Calculations on NbAs(110) surface [I4_1md, #109] (4.9 Å slab) with SevenNet-0 (machine-learned potential) yield a surface energy per unit area of 1.14 J/m2. With DFT (LDA), we obtain for an isolated sheet of HfPtS2Se2 [Pm, #6] (layer count 2) (remark: doubtful) a conduction band minimum below the vacuum level of 5.04 eV. With DFT (LDA), we obtain for a neutral B vacancy (VB) (next to 6 B) in B6P [R-3m, #166] (phosphorus-rich, 28 atoms/cell) (remark: doubtful: it includes the strain energy of another functional's geometry) a formation energy E_f of 4.69 eV. With DFT-PBE, we obtain for TiGeCSi(11-20) surface [P3m1, #156] (7.3 Å slab) (remark: doubtful: it includes the strain energy of another functional's geometry) a surface energy per unit area of 0.84 J/m2. Calculations on ScSbSe2Te [R3m] with PBE+D3(BJ) (remark: without LO-TO splitting) yield a maximum zone-center phonon frequency (no LO-TO splitting) of 254 cm^-1. Calculations on the (11-20) surface of TiTaC2 [R-3m] (6.2 Å film) with DFT-PBEsol yield an average DOS within approximately ±0.2 eV of the Fermi level of 0.596 states/eV per atom. Calculations on substitutional Zn on the Al site (ZnAl) (next to 8 Al and 4 Ta) in ordered Ta0.5Nb0.5Al3 [P4/mmm, #123] (Zn doping level: 8.33%) with DFT-PBE yield an average DOS within approximately ±0.4 eV of the Fermi level of 0.226 states/eV per atom. Calculations on C49-TiSi2 with DFT-PBEsol yield a lattice parameter along the a axis of 3.516 Å, a lattice parameter b of 13.35 Å and a cell length c of 3.556 Å. Experimentally, TiSi2 (Cmcm) has a = 3.55, b = 13.49, c = 3.55 Å (film, X-ray diffraction, on the paper's own axes). With DFT-PBE, we obtain for a (11-20)-oriented film of ScYN2 (approx. thickness 8 Å, Ga instead of the outermost Sc) a theoretical VBM–CBM gap of 1.36 eV. Calculations on substitutional As on the Ge site (AsGe) (site 2 of 3) in ordered Si2.5Ge1.5C [Cm, #8] (1 of 9 replaced) with DFT (LDA) yield an average DOS within approximately ±0.4 eV of the Fermi level of 0.122 states/eV per atom. Calculations on Ga substituting for Al (3-fold site) in Al2NP [P3m1] (1 in 18) with DFT (LDA) yield a ΔE_sub of 1.28 eV. With DFT-PBE, we obtain for ordered Cd0.5Zn0.5O [P4/mmm, #123] a volume of 12.1 A^3/atom. Calculations on substitutional Al on the Cu site (AlCu) in CuS [P4_2/mmc, #131] (1 of 16 replaced) with DFT (LDA) (remark: doubtful: it includes the strain energy of another functional's geometry) yield a ΔE_sub of -1.33 eV. Calculations on a (100)-oriented film of TiNiSi2 (around 8 Å in thickness, indices relative to the ordered structure's axes, outermost Ti exchanged for Hf) with DFT-PBE yield a mean nearest-neighbour (NN) spacing of 2.416 Å, a vertical distance between the top and bottom atoms of 6.085 Å and a nearest-neighbor distance between a substituted site and the rest of the film of 2.601 Å. With PW91, we obtain for a (110) film of AlN (about 11 Å thick, with Sc for the outermost Al) a conduction band minimum below the vacuum level of 1.90 eV. Calculations on substitutional Al on the Cd site (AlCd) in a sheet of CdI2 (biaxial strain ε∥ = +2.25%, Al doping level 25%) with DFT-PBEsol yield a work function of 4.29 eV. Calculations on alpha-quartz SiO2(0001) surface [P3_221, #154] (10.9 Å slab) with PBE+D4 yield an ionization potential (IP) of 8.35 eV. When SiO2 (amorphous) is measured, the ionisation energy is 9.4 eV. Calculations on the (11-20) surface of Al5PAs4 [R3m] (8.0 Å film) with DFT-PBE yield a conduction band minimum below the vacuum level of 4.23 eV. Calculations on Ta4BC [I422, #97] with optB88-vdW yield an average DOS within approximately ±0.4 eV of the Fermi level of 0.440 states/eV per atom. With DFT-PBEsol, we obtain for a neutral Cu vacancy in AlCu [P4/mmm] (32-atom cell, Al-rich) (remark: doubtful: it includes the strain energy of another functional's geometry) a formation energy E_f of 0.01 eV. Calculations on an isolated sheet of TaMoS4 with DFT-PBE yield a lattice parameter along the a axis of 3.279 Å, a lattice parameter b of 5.682 Å, a mean nearest-neighbour (NN) spacing of 2.437 Å, a vertical distance between the top and bottom atoms of 3.125 Å and a mean bond length at the Ta site for 6-fold coordination of 2.462 Å. With DFT-PBE, we obtain for a (110)-oriented film of GaBi (approx. thickness 9 Å, P instead of the outermost Bi) (remark: doubtful) an average DOS within approximately ±0.2 eV of the Fermi level of 0.098 states/eV per atom. With DFT-PBE, we obtain for a neutral N vacancy (site 1 of 3) in Zr6CN3 [R3] (30-atom cell, from the pure elements) a formation energy E_f of 3.51 eV. With DFT-r2SCAN, we obtain for ordered Ge0.25Si0.75 [R3m, #160] a volume of 20.7 A^3/atom.